Computed values

We ran DD-r2SCANH on the neutral oxygen vacancy (VO) (site 1 of 8) in TiGeO₄ (space group Cm) (36-atom cell) and found that its computed widest gap near the Fermi level is 4.099 eV and its computed gap between filled and empty levels is 4.099 eV.
We ran AM05 on Mg3Zn3S4Se2 (space group Cm) and found that its computed widest gap near the Fermi level is 2.208 eV and its computed gap between filled and empty levels is 2.208 eV.
When ordered In₀.₂₅Al₀.₇₅N (space group Amm2) is calculated with DD-r2SCANH, the computed widest gap near the Fermi level is 3.862 eV and the computed gap between filled and empty levels is 3.862 eV.
When a substitutional rhenium impurity at the zirconium site (ReZr) (4-fold site) in Zr₃GeO₈ (space group I-42m) (16.7% Re) is calculated with DD-r2SCANH, the computed widest gap near the Fermi level is 3.584 eV, the computed gap between filled and empty levels is 3.584 eV and the net spin moment of the cell is 3 μB.
We ran HSE06 on the neutral silicon vacancy (VSi) in ordered ZnGe₀.₅Si₀.₅N₂ (space group I-42m) (40-atom cell) and found that its computed widest gap near the Fermi level is 1.217 eV, its computed gap between filled and empty levels is 1.217 eV, its net spin moment of the cell is 4 μB and its largest spin moment on one atom is 0.659 μB.
When β-ZnP₂ (space group P2₁/c) is calculated with mTASK, the computed widest gap near the Fermi level is 1.595 eV and the computed gap between filled and empty levels is 1.595 eV. Measurements on it find a band gap of 1.6 eV (black modification (type 2), single crystal, 2 K, from D exciton series, E perpendicular to c).
We ran HSE06 on a substitutional selenium impurity at the phosphorus site (SeP) in Cs₃BP₂ (space group C2/c) (1 in 8) and found that its computed widest gap near the Fermi level is 2.164 eV and its computed gap between filled and empty levels is 0.000 eV.
We ran HSE06 on a substitutional phosphorus impurity at the sulfur site (PS) in In₂S₂Te (space group I4₁md) (1 in 12) (remark: doubtful) and found that its computed widest gap near the Fermi level is 1.698 eV, its net spin moment of the cell is 0.999 μB and its largest spin moment on one atom is 0.315 μB.
We ran TASK on Al₃As₂Sb (space group Pm) and found that its computed widest gap near the Fermi level is 1.838 eV and its computed gap between filled and empty levels is 1.838 eV.
We ran HSE06 on Na₂Ge₃P₃ (space group P-1) and found that its computed widest gap near the Fermi level is 1.765 eV and its computed gap between filled and empty levels is 1.765 eV.
We ran HSE06 on a substitutional phosphorus impurity at the oxygen site (PO) (site 1 of 3) in alpha-LaB₃O₆ (1 in 36) and found that its computed widest gap near the Fermi level is 2.783 eV, its computed gap between filled and empty levels is 2.783 eV, its net spin moment of the cell is 1 μB and its largest spin moment on one atom is 0.309 μB.
We ran PBEsol+SOC on BaMoO₄ (space group C2/c) and found that its computed widest gap near the Fermi level is 4.024 eV and its computed gap between filled and empty levels is 4.024 eV. In the lab, BaMoO4 (I41/a) shows an optical gap of 4.43 eV (at an unstated temperature, by optical absorption, on a single crystal).
When a substitutional tin impurity at the selenium site (SnSe) in cinnabar-type HgSe (space group P3₂21) (1 in 12) is calculated with DD-r2SCANH+SOC, the computed widest gap near the Fermi level is 0.652 eV and the computed gap between filled and empty levels is 0.652 eV. In the lab, undoped HgSe (F-43m) shows a band gap of 0.0 eV (zero-gap material).
When a substitutional lead impurity at the aluminum site (PbAl) (site 2 of 3) in GaAl₅P₆ (space group R3) (1 in 20) is calculated with LDA, the computed widest gap near the Fermi level is 0.946 eV and the computed gap between filled and empty levels is 0.000 eV.
We ran PBEsol on a substitutional sulfur impurity at the oxygen site (SO) in Ba₂OTe (space group P4/nmm) (1 in 8) and found that its computed widest gap near the Fermi level is 1.560 eV and its computed gap between filled and empty levels is 1.560 eV. In experiments on undoped Ba2OTe (P4/nmm), the optical gap is 3.0 eV (approximate value).
When As substituting for Zn in ilmenite-type ZnSnO3 (space group R-3) (1 in 8) is calculated with TM, the computed widest gap near the Fermi level is 1.375 eV and the computed gap between filled and empty levels is 0.000 eV. When undoped ZnSnO3 (R-3) is measured, the optical gap is 3.7 eV (at an unstated temperature, by optical absorption).
When ordered InP₀.₂As₀.₄Sb₀.₄ (space group Imm2) is calculated with HSE06, the computed widest gap near the Fermi level is 0.341 eV and the computed gap between filled and empty levels is 0.341 eV.
When a substitutional strontium impurity at the yttrium site (SrY) in M'-YTaO₄ (1 in 4) is calculated with HSE06, the computed widest gap near the Fermi level is 5.108 eV, the computed gap between filled and empty levels is 0.000 eV, the net spin moment of the cell is 1 μB and the largest spin moment on one atom is 0.228 μB. Measurements on YTaO4 (P2/c) find an optical gap of 5.1 eV (at an unstated temperature, from absorption and luminescence, on a powder).
When a substitutional bismuth impurity at the tellurium site (BiTe) (site 2 of 2) in ordered CdS₀.₂₅Te₀.₇₅ (space group Amm2) (1 in 12) is calculated with TASK, the computed widest gap near the Fermi level is 0.873 eV and the computed gap between filled and empty levels is 0.000 eV.
We ran r2SCAN0 on a neutral native oxygen interstitial (Oᵢ) in Ba₃Ti₂SnO₉ (space group P-3m1) (30-atom cell) and found that its computed widest gap near the Fermi level is 5.069 eV and its computed gap between filled and empty levels is 5.069 eV.
We ran HSE06 on a substitutional germanium impurity at the silver site (GeAg) in orthorhombic AgAlO₂ (1 in 8) and found that its computed widest gap near the Fermi level is 2.399 eV and its computed gap between filled and empty levels is 0.000 eV. In experiments on undoped AgAlO2 (Pna21), the band gap is 2.83 eV.
When TiSi₅C₆ (space group R3) is calculated with MN15, the computed widest gap near the Fermi level is 4.286 eV and the computed gap between filled and empty levels is 4.286 eV.
We ran r2SCAN0 on a substitutional titanium impurity at the tin site (TiSn) in Zn₂SnSe₄ (space group I-42m) (1 in 5) and found that its computed widest gap near the Fermi level is 3.295 eV and its computed gap between filled and empty levels is 3.295 eV.
When ordered In₀.₅Ga₀.₅P₀.₁₂₅Sb₀.₈₇₅ (space group Pm) is calculated with HSEsol, the computed widest gap near the Fermi level is 0.280 eV and the computed gap between filled and empty levels is 0.280 eV.